Calculated properties

| Formula | Symmetry | System | measured | Theory | Remark | Result |
|---|---|---|---|---|---|---|
| Ga3AlP3As | Amm2 | -1.2% uniaxial strain along [100] | - | PBE0@PBE | - | calculated lowest direct band-gap energy E_dir 2.707 eV |
| ordered Ga0.25Sc0.75N | C2/m | - | - | GGA-PBEsol | - | ρ 5.006 g/cm3; mean nearest-neighbour distance 2.186 Å; unit cell dimension a 10.30 Å; unit cell dimension b 3.125 Å; unit cell dimension c 5.436 Å; conventional unit cell angle β 98.98 degrees |
| PbSi5N8 | Pm | - | - | PET-MAD-S 1.6 (machine-learned potential) | - | enthalpy of formation -0.77 eV/atom |
| theta-Al2O3 | - | uniaxial strain ∥ [010]: +1% | - | r²SCAN | - | lowest zone-center optical phonon frequency (negative if imaginary) 202.5 cm⁻¹ |
| alpha-MgCl2 | - | - | volume = 21.88 Å³/atom (diffraction) | PBEsol+D3(BJ) | - | volume 20.9 Å3/atom |
| Ni3IrGeSi3 | Pm | under biaxial strain of +1.5% in the (001) plane | - | revPBE | - | D(E) averaged from about 0.2 eV below to about 0.2 eV above EF 0.292 states/eV per atom |
| TeI | - | freestanding sheet, biaxially strained in plane by -1.5% | - | GGA-PBEsol | - | electron effective mass m* 0.20 m₀ |
| CoNiGeSi | Pmc21 | -4.5% uniaxial strain along [100], other dimensions held | - | GGA-PBEsol | doubtful | strain energy 17.14 meV/atom |
| InCaAs | P63/mmc | - | - | PET-MAD-S 1.6 (machine-learned potential) | - | volume 25.5 Å3/atom |
| Bi2Sr2O5 | P21/c | - | - | GGA-PBE | - | mean distance d_avg of the 5 nearest atoms from the Sr site 2.581 Å |
| InBN2 | P3m1 | - | - | GGA-PBE | - | electron effective mass m* 0.16 m₀ |
| GaInSc2O6 | R3 | - | - | MS2 | doubtful: it includes the strain energy of another functional's geometry | enthalpy of formation -2.67 eV/atom |